Computed values

Bi3SbTe6 [R3m, rhombohedral] by PET-MAD-S 1.6+D3(BJ) (machine-learned potential) → V/N 34.5 Å³/atom
MgIn2TiS6 [R3, rhombohedral] by GGA-PBEsol → volumetric mass density 4.037 g/cc, mean nearest-neighbor separation 2.455 Å, unit-cell parameter a 6.397 Å, cell length c 17.21 Å, mean In-site bond distance (CN = 6) 2.629 Å
double perovskite strontium aluminum tantalate [Fm-3m, cubic] by GGA-PBE → unit-cell parameter a 7.860 Å, volumetric mass density 6.554 g/cc, mean nearest-neighbor separation 2.108 Å [experiment: a = 7.795 Å (polycrystal)]
Ca2SrP2O8 [R-3m, rhombohedral], uniaxial strain ∥ [0001]: +3.6% by PBEsol+D3(BJ) (remark: doubtful) → direction-averaged hole mass m_h (harmonic mean) 1.742 m0
beta-MnAu by r²SCAN → mean density of states in a window of roughly ±0.4 eV centred on E_F 0.432 states/eV per atom, maximum site-projected spin moment 4.178 Bohr magnetons [experiment: MnAu (CsCl type, tetragonally distorted at room temperature, P4/mmm): ordered moment = 4.6 μB (for Mn, extrapolated to 0 K)]
Fe2CoNi [P4/mmm, tetragonal], (001) biaxial strain, ε = +2% by WC → mean density of states in a window of roughly ±0.2 eV centred on E_F 1.116 states/eV per atom, ⟨v_F⟩ 2.636 10⁵ m/s, degree of spin polarisation around E_F -74.03 %, maximum site-projected spin moment 2.705 Bohr magnetons
MgZn [P-6m2, hexagonal], (0001) in-plane biaxial strain of +1.5%, no out-of-plane cell relaxation by GGA-PBEsol → mean density of states in a window of roughly ±0.2 eV centred on E_F 0.303 states/eV per atom, ⟨v_F⟩ 10.82 10⁵ m/s, E_strain 2.816 meV atom⁻¹, average of the two in-plane principal stresses (tension taken as positive) 1.609 GPa
Cd3HgSe4 [R-3m, rhombohedral] by MACE-MPA-0 (machine-learned potential) → V/N 24.0 Å³/atom
t-selenium by GGA-PBE → bulk elastic modulus 11 GPa [experiment: bulk modulus = 9.097 GPa]
CrNO4 [Cmcm, orthorhombic] by GGA-PBEsol → theoretical E_gap 0.00 eV
Cu2GaAlO4 [C2/m, monoclinic] by SevenNet-0+D3(BJ) (machine-learned potential) → VRH shear modulus G 57.92 GPa, Hill-averaged Young's modulus 156.0 GPa, isotropic Poisson ratio (VRH) 0.347, v_L (polycrystal) 6.600 km s⁻¹, transverse elastic wave velocity in the polycrystal 3.196 km s⁻¹, θ_D from elastic constants 487.8 K
ilmenite sodium antimonate by GGA-PBEsol → volumetric mass density 4.863 g/cc, mean nearest-neighbor separation 2.063 Å, unit-cell parameter a 5.335 Å, cell length c 16.02 Å, mean Sb-site bond distance (CN = 6) 2.014 Å [experiment: density = 4.95 g/cm³ (brizziite, calculated from X-ray cell), a = 5.33, c = 15.98 Å (E2_2 (ilmenite type))]
InGa2P2As [P3m1], at 4 GPa by HSE → theoretical smallest direct gap 1.348 eV
Hf3TiN4 [Cmmm, orthorhombic], (100) biaxial strain, ε = -2% by r²SCAN → V/N 10.8 Å³/atom
PbGe [F-43m, cubic] by DFT-LDA → V/N 29.3 Å³/atom
ZnZr2 [I4/mmm, tetragonal] by DFT-LDA → V/N 19.0 Å³/atom